How well do first-principles methods describe Ba2FeUO6 (Fm-3m)?

Volume
- calculated, r2SCAN: 14.66 Å³/atom
- calculated, PBE: 15.04 Å³/atom
- calculated, r2SCAN+U: 14.72 Å³/atom
- expt.: 14.61 Å³/atom (diffraction)